Computed values

As measured, GdN (Fm-3m) has a = 4.986 Å (298 K).
Q: What does vdW-DF3-opt2 give for GdN (gadolinium nitride) (Fm-3m, #225)?
A: The unit-cell edge length a is 4.955 angstrom.

Experimentally, EuCdGeSe4 (Ama2) has a = 10.752, b = 10.627, c = 6.674 Å (293 K, X-ray diffraction, on the paper's own axes).
Q: What does vdW-DF-cx give for EuCdGeSe4 (Ama2, #40)?
A: The unit-cell edge length a is 10.576 angstrom, the unit-cell parameter b is 10.381 angstrom and the lattice constant c is 6.676 angstrom.